dipotassium dimolybdate (P-1) by HSEsol => unit-cell edge length a 6.939 Å, b lattice parameter 7.190 Å, c 7.521 Å, angle between the b and c axes 82.10 deg, β angle 67.94 deg, lattice angle γ 85.39 deg
Bi2Hg3S2Cl8 (C2/m) by HSE => E_f -0.8 eV per atom
chalcopyrite copper thiogallate (I-42d) by MS2 => V/N 19 Å^3/atom [experiment: volume 18.72 Å³/atom (diffraction)]
ZrSe3 (P21/m), on the r2SCAN+rVV10 structure by an optimally tuned hybrid with spin-orbit coupling => calculated band gap 1.1 eV [experiment: optical gap 1.1 eV (for indirect transitions, at room temperature, from a Tauc plot of absorption, on a single crystal)]
CsCl-type CsBr (Pm-3m) by rVV10 => unit-cell edge length a 4.278 Å [experiment: a = 4.3 Å (298 K)]
EuZnGeS4 (Fddd) by revPBE => spin contribution to the Eu magnetic moment 6.80 Bohr magnetons
stannite-type copper cobalt tin sulphide by AM05 => unit-cell edge length a 5.324 Å, c 10.553 Å [experiment: a = 5.396, c = 10.789 Å (X-ray powder diffraction)]
zinc-blende indium monophosphide (F-43m) by r2SCANh => zone-center transverse-optic mode frequency ωTO 300 1/cm [experiment: zone-centre TO phonon 9.11 THz (cubic)]
GdScS3 (Pnma) by GGA-PBEsol => E_f -2.1 eV per atom
zinc-blende aluminium antimonide by r²SCAN => longitudinal sound speed 4.86 km/s, transverse acoustic velocity 2.79 km/s, θ_Debye 297 K [experiment: longitudinal speed of sound 4.85 km/s (298 K), transverse speed of sound 2.84 km/s, Debye temperature 292 K]
hexagonal titanium diboride by optB88-vdW => V/N 9 Å^3/atom [experiment: volume 8.59 Å³/atom (diffraction)]
tephroite (dimanganese silicate) by r2SCAN+U => second-order elastic constant C33 254 GPa, second-order elastic constant C44 53.1 GPa, second-order elastic constant C66 43.0 GPa
B2 nickel monoaluminide (Pm-3m) by BEEF-vdW => unit-cell edge length a 2.901 Å [experiment: a = 2.91 Å (β, ordered bcc)]
rock-salt niobium(IV) carbide (Fm-3m) by revTPSS => unit-cell edge length a 4.468 Å [experiment: a = 4.48 Å (NaCl type)]
skutterudite cobalt triarsenide (Im-3) by vdW-DF2 (remark: without LO-TO splitting) => ω_max(Γ) 256 1/cm
scheelite-type barium tungsten oxide (I4_1/a), structure relaxed at the r²SCAN level by CAM-B3LYP => calculated direct gap Eg^dir 9.60 eV
t-tellurium by AM05 => calculated band gap 0.0 eV [experiment: band gap 0.33 eV (hexagonal)]
molybdenum(III) sulfide (P2_1/m) by r²SCAN => spin contribution to the Mo magnetic moment 0.10 Bohr magnetons
tetrapotassium hexaniobate (Pna2_1), structure relaxed at the r²SCAN level by r2SCANh => calculated direct gap Eg^dir 4.13 eV [experiment: band gap 3.3 eV]
Cu3CdTi4O12 (Im-3) by B3LYP => unit-cell edge length a 7.437 Å [experiment: a = 7.39 Å (diffraction)]
perovskite neodymium gallium oxide by GGA-PBEsol => V/N 12 Å^3/atom [experiment: volume 11.44 Å³/atom (diffraction)]
HfAu (P4/nmm) by r²SCAN => E_f -0.6 eV per atom
cubic silicon diphosphate (Pa-3) by vdW-DF2 (remark: without LO-TO splitting) => ω_max(Γ) 1261 1/cm [experiment: highest zone-centre phonon 1234 cm⁻¹ (cubic, polycrystal, Ag mode, Raman spectroscopy)]
chromium germanium carbide MAX phase by r²SCAN => cohesion energy 4.66 eV per atom